{"formula": "monoclinic MgNiPt5Au3", "sg": "C2/m, no. 12", "xc": "r²SCAN", "ρ [g/cm³]": 17.55, "formation energy with respect to competing phases [meV per atom]": 66, "cohesive energy E_c [eV/atom]": 4.72, "DOS at the Fermi level [per eV per atom]": 0.52}
{"formula": "Ag2HgSiS4", "sg": "Pc", "xc": "r²SCAN", "shear modulus [GPa]": 16, "elastic modulus (E) [GPa]": 43}
{"formula": "trigonal Mg2ZnAs2", "sg": "P3m1, no. 156", "xc": "r²SCAN", "ρ [g/cm³]": 4.39, "formation energy with respect to competing phases [meV per atom]": 8, "cohesive energy E_c [eV/atom]": 2.73}
{"formula": "monoclinic NaZr4C2O4", "sg": "P2/m, no. 10", "xc": "r²SCAN", "formation energy from the elements [eV/atom]": -2.34}
{"formula": "(310)-oriented monoclinic Pd7Te3 surface", "sg": "C2/m, no. 12", "xc": "r²SCAN", "remark": "perhaps lowered by a distortion", "surface energy σ [J/m^2]": 0.49}
{"formula": "hexagonal V6N7", "sg": "P-6m2, no. 187", "xc": "r²SCAN", "formation energy from the elements [eV/atom]": -1.17}
{"formula": "orthorhombic cesium chromate", "sg": "Pnma, no. 62", "xc": "r²SCAN", "ρ [g/cm³]": 4.25, "formation energy with respect to competing phases [meV per atom]": -203, "cohesive energy E_c [eV/atom]": 4.48, "experimental value": "density 4.237 g/cm³"}
{"formula": "Ti2GeF12", "sg": "R-3", "case": "no spin", "xc": "r2SCAN+U+rVV10", "ρ [g/cm³]": 3.64}
{"formula": "monoclinic Sr2CuInO4", "sg": "P2_1/c, no. 14", "xc": "HSE", "calculated direct gap E_g^dir [eV]": 3.33, "bandgap calculated with spin–orbit coupling (SOC) [eV]": 3.32}
{"formula": "hexagonal Ta2NbN3", "sg": "P-6, no. 174", "xc": "r²SCAN", "cell volume per atom [Å3/atom]": 11.4}
{"formula": "trigonal Ru9Rh6PdAu8", "sg": "P31m, no. 157", "xc": "r²SCAN", "net magnetic moment μ [μB per atom]": 0.00}
{"formula": "trigonal Zr10InGa3C6Sb", "sg": "P3m1, no. 156", "xc": "GGA-PBEsol", "bulk modulus B_0 [GPa]": 139}
{"formula": "orthorhombic Si8O17", "sg": "Pmm2, no. 25", "xc": "r²SCAN", "formation energy from the elements [eV/atom]": -2.85}
{"formula": "(210)-oriented orthorhombic tin dioxide surface", "sg": "Pbca, no. 61", "xc": "r²SCAN", "valence band maximum below the vacuum level [eV]": 7.56, "experimental value": "SnO2 (rutile, P42/mnm): ionisation energy 8.5 eV"}
{"formula": "NaFeS2", "sg": "P-4m2", "xc": "r2SCAN+rVV10", "ρ [g/cm³]": 2.64, "formation energy with respect to competing phases [meV per atom]": 95, "cohesive energy E_c [eV/atom]": 3.88}
{"formula": "orthorhombic Ba2PbMoO6", "sg": "Cmc2_1, no. 36", "xc": "r²SCAN", "net magnetic moment μ [μB per atom]": 0.00}
{"formula": "triclinic PbAcBi11Sc10TiO36", "sg": "P1, no. 1", "xc": "r²SCAN", "net magnetic moment μ [μB per atom]": 0.00}
{"formula": "Cu2GeSeS2", "sg": "Imm2", "case": "(010) surface", "xc": "r²SCAN", "surface energy σ [J/m^2]": 0.41}
{"formula": "orthorhombic Sc5Ge2S3", "sg": "Cmmm, no. 65", "xc": "r²SCAN", "net magnetic moment μ [μB per atom]": 0.00}
{"formula": "(10-11)-oriented hexagonal CoIr2 surface", "sg": "P6_3/mmc, no. 194", "xc": "DFT-LDA", "vacuum work function [eV]": 5.56}
{"formula": "trigonal Li13MgScZr6N14", "sg": "P3, no. 143", "xc": "r²SCAN", "cell volume per atom [Å3/atom]": 10.2}
{"formula": "CdIn2Se2S2", "sg": "F-43m", "xc": "r²SCAN", "calculated energy gap [eV]": 1.10, "experimental value": "CdIn2Se2S2 (phase not stated): band gap 1.95 eV (298 K)"}
{"formula": "triclinic MnAl7F24", "sg": "P-1, no. 2", "xc": "r2SCAN0", "formation energy from the elements [eV/atom]": -3.85}
{"formula": "(0001)-oriented trigonal PbMgTeO6 surface", "sg": "P321, no. 150", "xc": "r²SCAN", "H adsorption energy at an anion site [eV]": -1.52}
{"formula": "orthorhombic NiAg6Au17", "sg": "Immm, no. 71", "xc": "r²SCAN", "ρ [g/cm³]": 16.35, "formation energy with respect to competing phases [meV per atom]": 26, "cohesive energy E_c [eV/atom]": 3.37, "DOS at the Fermi level [per eV per atom]": 0.26}
{"formula": "LuCu", "sg": "Cmcm", "case": "(010) surface", "xc": "r²SCAN", "surface energy σ [J/m^2]": 1.13}
{"formula": "triclinic NiMo2O7", "sg": "P-1, no. 2", "xc": "r2SCAN+U+rVV10", "calculated direct gap E_g^dir [eV]": 2.69, "bandgap calculated with spin–orbit coupling (SOC) [eV]": 2.66}
{"formula": "(100)-oriented monoclinic NaLaNi4In4 surface", "sg": "P2/m, no. 10", "xc": "r²SCAN", "r2SCAN E_ads(CO, molecular) [eV]": -1.14}
{"formula": "(201)-oriented tetragonal Mn4FeGa3 surface", "sg": "P4/mmm, no. 123", "case": "slab: large", "xc": "RPBE", "RPBE-calculated hydrogen adsorption energy ΔE_H* [eV]": -0.81, "RPBE-calculated nitrogen adsorption energy ΔE_N* [eV]": -0.89, "RPBE adsorption energy difference E_ads(H) − E_ads(N) [eV]": 0.08}
{"formula": "HgCr2O7", "sg": "P21", "xc": "r2SCAN+U", "cell volume per atom [Å3/atom]": 17.5}
{"formula": "trigonal Mg2Ga4O2S5Cl2", "sg": "P-3m1, no. 164", "xc": "HSE", "calculated energy gap [eV]": 1.69}
{"formula": "(10-12)-oriented trigonal Al2TeO6 surface", "sg": "P-31m, no. 162", "xc": "r²SCAN", "remark": "may be polar", "surface energy σ [J/m^2]": 1.93}